First-principles data

[r2SCAN] hexagonal NiRuP [P-62m, hexagonal]: mass density = 9.07 g/cc, crystal binding energy relative to isolated atoms = 5.28 eV/atom, density of states at the Fermi energy = 0.582 per eV per atom
[r²SCAN+rVV10] L12 PtAu3(111) surface [Pm-3m, cubic]: γ_surf = 1.4 J m⁻²
[r2SCAN] NbRuAs [Ima2]: enthalpy of formation = -0.5 eV/atom
[r2SCAN] orthorhombic PtRh2Te2 [Cmcm, orthorhombic]: net magnetic moment μ = 0.0 μ_B/atom
[PBEsol] MnP-type WP [Pnma]: volume = 14 Å3/atom; vs experiment: volume 14.39 Å³/atom (diffraction)
[r²SCAN+rVV10] layered LiRhO2 [R-3m]: volume = 9 Å3/atom
[the study of a defect in HSE06 (on r²SCAN+rVV10's structures)] orthorhombic LiCu3SiS4 [Pnma, orthorhombic], P at the S position (P_S): defect acceptor charge transition level (CTL) relative to EV from the HSE06 hybrid functional = 0.39 eV, HSE06 ionization energy of the deepest defect level, measured from the nearer band edge = 0.39 eV
[r²SCAN+rVV10] β-Pb3(PO4)2 [R-3m]: Wulff shape elongation = 1, flatness of the Wulff construction = 1.37, surface energy weighted by Wulff facet area fractions = 0.52 J m⁻², E_form (5 nm NP) = -2.044 eV/atom
[G₀W₀@r²SCAN] monoclinic sodium yttrium oxide [C2/c, monoclinic], start: r²SCAN: minimum over k of Ec(k) − Ev(k) in r2SCAN-based G0W0 = 6.82 eV, difference between the direct and fundamental band gaps (G0W0 from r2SCAN) = 0.00 eV
[VASP (PBEsol with hybrid band edges)] WSe2 grown at 1100 °C (anion share 0.1) with As at a doping level of 10^18 cm⁻³: common logarithm of the number of holes per cubic centimeter = 17.02, acceptor level EA = 0.189 eV, log10 concentration at the solubility limit (at./cm³) = 19.88, supersaturation expressed as a chemical potential difference = -0.705 eV
[VASP (PBE)] antimony in the (001) face of germanium at −1 percent strain with the chlorine chemical potential set to Δμ = −0.04 eV: γ_surf = 0.209 J m⁻², mean surface stress τ = -0.173 N/m, distance to the nearest phase transition = 0.59 eV, energy of the segregated relative to the unsegregated state = -0.915 eV
[r²SCAN Berry phase and orbital centroids] hBN co-doped with C (B sites (-1,0), (1,1) and N sites (0,0), (1,0)), O (N site (0,-1)) and Be (B site (0,-1)) at (−1, −1)% applied strain: difference dipole moment = 12.2 D